First-principles data

| crystal | space group | system | functional | result | experiment |
|---|---|---|---|---|---|
| PrDyO$_2$Te | P4/nmm | temperature: 300 | r²SCAN | largest eigenvalue of κ$_{lat}$ (r2SCAN, phonon BTE, T = 300 K) 6.50 W/m-K; average LTC at room temperature excluding isotope scattering, from r2SCAN Boltzmann transport calculations 4.94 W/m-K; r2SCAN BTE 4ph share of heat-carrying phonon scattering at room temperature 11 %; r2SCAN BTE mean free path Λ$_{50}$ at 50% thermal conductivity accumulation at room temperature 7.6 nm | - |
| NaSH | R3m | - | r2SCAN+rVV10 | total magnetic moment per atom 0.00 μB per atom | - |
| NaPb$_4$S$_5$ | I4/m | - | GGA-PBEsol | total magnetic moment per atom 0.00 μB per atom | - |
| fluorite-type manganese(II) fluoride | - | - | r2SCAN+U | atomic volume 11.6 Å^3/atom | MnF2 (P42/mnm): volume 13.11 Å³/atom (diffraction) |
| Mn$_3$GeSeS$_3$ | R3m | - | r2SCAN+rVV10 | m$_h$* along the heaviest direction 0.12 m_e; energy separation to the next band at the valence band maximum 1.59 eV; minimum energy separation to the next conduction band for states near the CBM 0.02 eV; minimum energy spacing between the highest and second-highest valence bands near the band edge 1.50 eV | - |
| Ti$_2$GaN MAX phase | - | - | r²SCAN | atomic volume 13.0 Å^3/atom | - |
| AgZn$_2$GaTe$_4$ | I$\bar{4}$ | - | r2SCAN+rVV10 | m$_h$* along the heaviest direction 0.51 m_e; energy separation to the next band at the valence band maximum 0.00 eV; minimum energy separation to the next conduction band for states near the CBM 1.32 eV; minimum energy spacing between the highest and second-highest valence bands near the band edge 0.00 eV; magnitude of the exchange splitting of the conduction band edge 0.00 eV; abs(E$_v$↑ − E$_v$↓) 0.00 eV | - |
| Ti$_5$Si$_3$N | P6$_3$/mcm | - | r²SCAN | E$_{form}$ -1.10 eV atom⁻¹ | - |
| AuSnSb8 | R-3m | - | r²SCAN | E$_{form}$ 0.04 eV atom⁻¹ | - |
| sodium orthoborate | Cmc2$_1$ | - | PBEsol, of the electrons alone, at long wavelengths | index of refraction (n) 1.583; birefringence 0.081 | - |
| MgNi3B2 | P6222 | - | r²SCAN | K$_0$ 208 GPa; shear modulus of elasticity 97 GPa; modulus of elasticity in tension 252 GPa | - |
| Hg$_3$W$_7$As$_2$S$_{12}$ | P1 | - | HSE | calculated minimum direct band gap 1.91 eV; volumetric mass density 5.95 g/cm^3; decomposition energy (negative if stable) 28 meV per atom | - |
| Li7Ba2Zn | I4/mmm | - | r²SCAN | atomic volume 28.8 Å^3/atom | - |
| LiNbF6 | R-3 | - | DD-r2SCANH with spin-orbit coupling | calculated band-gap energy 10.83 eV | - |
| LiRhS$_2$ | R$\bar{3}$m | temperature: 300, bands: hse06, carriers: holes, doping: 19 | r2SCAN's bands fitted to HSE06's (with spin-orbit coupling) | E$_g$ used (HSE06+SOC) 2.01 eV | - |
| ThIr2Zn3 | P6/mmm | - | r²SCAN | E$_{form}$ -0.52 eV atom⁻¹ | - |
| NbSe$_2$S$_2$ | P$\bar{1}$ | - | r2SCAN+rVV10 | atomic volume 23.3 Å^3/atom | - |
| Mg$_2$Pt | Fm$\bar{3}$m | - | r²SCAN | total magnetic moment per atom 0.00 μB per atom | - |
| perovskite sodium antimonate | - | - | HSE | calculated minimum direct band gap 3.03 eV | NaSbO3 (ilmenite, R-3): band gap 3.6 eV |
| Pd4Cu3In | I4/mmm | - | r²SCAN | r2SCAN electron-phonon resistivity at room temperature in the lowest-resistivity direction 3.69 μΩ cm | - |
| ordered Sr$_{0.5}$Ca$_{0.5}$Hg | Fm$\bar{3}$m | - | GGA-PBEsol | atomic volume 28.0 Å^3/atom | - |
| Sr$_3$RhPt$_2$ | P6$_3$/mcm | - | r2SCAN+rVV10 | E$_{form}$ -0.61 eV atom⁻¹ | - |
| TiGa2Ge | I4/mmm | - | r²SCAN | atomic volume 15.6 Å^3/atom | - |
| Hf$_3$Zr$_3$N | R3 | - | PBEsol, Reuss's bound at 300 K | B$_R$ (300 K, PBEsol) 122 GPa | - |
| Cs2TeSeS | Cc | - | GLLB-SC | calculated difference between the direct and fundamental band gaps (GLLB-SC) 0.02 eV | - |
| ScVB$_4$ | P6/mmm | - | GGA-PBEsol | electrical resistivity due to phonon scattering at room temperature along the least resistive direction 8.35 μΩ cm; ratio of the largest to the smallest principal resistivity 2.12; phonon contribution to the electrical resistivity at 77 K (Ziman formula) 0.31 μΩ cm; phonon-limited TCR at room temperature 0.55 % per K; Drude relaxation time at room temperature 33.1 fs; Drude plasma frequency ω$_p$ from PBEsol 3.82 eV | - |
| germanium selenide | Cmc2$_1$ | - | r2SCAN+rVV10 | E$_{form}$ -0.21 eV atom⁻¹ | GeSe (Pnma): formation enthalpy -50.3 kJ/mol, or -0.261 eV/atom (298.15 K, fluorine combustion calorimetry) |
| Li$_2$Rh$_2$Se$_3$S | P3m1 | - | r2SCANh | E$_{form}$ -0.96 eV atom⁻¹ | - |
| 1T-HfSe2 | P-3m1 | - | r2SCAN+D4 | vdW-corrected r2SCAN phonon thermal conductivity κ$_{ph}$ in the direction of best heat conduction at room temperature 11.5 W/m-K; r2SCAN BTE 4ph share of heat-carrying phonon scattering at room temperature 6 % | - |
| FrUTaO$_6$ | P2$_1$ | - | r²SCAN | calculated minimum direct band gap 2.02 eV | - |
| Nb3GaN | Cmcm | - | r²SCAN | E$_{form}$ -0.81 eV atom⁻¹ | - |
| ZnCrMoO$_4$ | Imma | - | r2SCAN+U | E$_{form}$ -2.06 eV atom⁻¹ | - |